crystal & space group & system & functional & remark & result & measured \\
\hline
cubic magnesium telluride (MgTe) & F-43m & (001) plane strained biaxially by -0.8% & PBEsol & - & calculated minimum vertical band gap 2.348 eV & unstrained MgTe (F-43m): band gap = 3.6 eV \\
tetragonal Zn4KP2As & P4/mmm & - & MACE-MPA-0+D3(BJ) (machine-learned potential) & - & volume 20 A^3/atom & - \\
rhombohedral Zn3CdS3Se & R3m & - & HSE06 & - & volume 22 A^3/atom & - \\
monoclinic Au3AgLi4S4 & C2/m & - & r2SCAN & - & lowest zone-center optical phonon frequency (negative if imaginary) 20.36 1/cm & - \\
orthorhombic Al2W2SO7 & Imm2 & - & r2SCAN & - & E_form -2.2 eV atom⁻¹ & - \\
trigonal Ba2H3Br & P-3m1 & - & r2SCAN+D3(BJ) & - & static dielectric constant 10 & - \\
rhombohedral SnIn2BaO6 & R3 & - & v2-sregTM & - & hole conductivity effective mass (directional harmonic mean) 2.445 m_0 & - \\
Be2Cd3Se5 & R3m & - & DD-r2SCANH & - & calculated bandgap 2.3 eV & - \\
rhombohedral Ga2InGe & R-3m & - & HSE06 & - & density of electronic states g(E) within roughly 0.2 eV on either side of the Fermi level 0.402 states/eV per atom; average vF 11.13 10⁵ m/s & - \\
rhombohedral In8PAs3Sb4 & R3m & - & PBEsol & without LO-TO splitting & highest-frequency Γ mode without LO–TO splitting 293 1/cm & - \\
rhombohedral AlGaB2N4 & R3m & - & r2SCAN50 & - & calculated bandgap 7.0 eV & - \\
rhombohedral KBr2Cl & R-3m & - & HSE06 & - & volume 47 A^3/atom & - \\
hexagonal Pd5Sr & P6/mmm & - & vdW-DF2 & - & density of electronic states g(E) within roughly 0.4 eV on either side of the Fermi level 0.981 states/eV per atom & - \\
palladium (Pd) & - & (110) plane strained biaxially by +1.6% & PBEsol & - & volume 15 A^3/atom & unstrained Pd (Fm-3m): volume = 14.75 Å³/atom (diffraction) \\
InNbO4 & F-43m & - & GW (G₀W₀@HSE06) & - & calculated minimum vertical band gap 7.093 eV & - \\
trigonal Cd4Zn2SeTe5 & P3m1 & (0001) plane strained biaxially by +3% & PBEsol & - & lowest zone-center optical phonon frequency (negative if imaginary) 20.90 1/cm & - \\
SrTiPd2Al & I-4m2 & on the lattice of SrScPd2Al & PBEsol & - & density of electronic states g(E) within roughly 0.2 eV on either side of the Fermi level 1.234 states/eV per atom; polarization-averaged intraband plasma energy 2.748 eV; Drude ħω_p (ab-plane component) 3.120 eV; c-axis Drude plasma frequency 1.785 eV; ρ0λ averaged over transport directions 15.59 10⁻¹⁶ Ω m²; product of resistivity and electron mean free path in the ab plane 12.43 10⁻¹⁶ Ω m² & - \\
LuCuCd & P63/mmc & - & PBEsol & - & density of electronic states g(E) within roughly 0.2 eV on either side of the Fermi level 0.600 states/eV per atom; VRH shear modulus G 27.28 GPa; Hill Young's modulus EH 73.40 GPa; Poisson's ratio νH in the Hill approximation 0.345; speed of sound (longitudinal, polycrystalline) 3.368 km/s; aggregate shear-wave velocity VS 1.637 km/s & - \\
tetragonal In2GeS & I-42d & - & PBEsol & - & lowest zone-center optical phonon frequency (negative if imaginary) 47.11 1/cm & - \\
cubic GaIrZrMg & F-43m & - & SG4 & - & hole conductivity effective mass (directional harmonic mean) 0.542 m_0; VRH shear modulus G 55.03 GPa; Hill Young's modulus EH 147.3 GPa; elastic stiffness coefficient c11 180.3 GPa; elastic stiffness coefficient c12 138.2 GPa & - \\
rhombohedral Al2In5Sb7 & R3m & - & PBEsol & - & compression modulus 45 GPa & - \\
trigonal Hg2Cd6Se5Te3 & P3m1 & - & Stillinger-Weber (force field) & - & elastic stiffness coefficient c44 21.18 GPa; Poisson's ratio νH in the Hill approximation 0.294; speed of sound (longitudinal, polycrystalline) 3.501 km/s; aggregate shear-wave velocity VS 1.891 km/s; Debye temperature ΘD from the average sound velocity 202.3 K & - \\
Y6InBiO2 & Fm-3m & - & TPSS & - & volume 22 A^3/atom & - \\
tetragonal Pd4TaW & P4/mmm & - & PBEsol & - & E_form -0.2 eV atom⁻¹ & - \\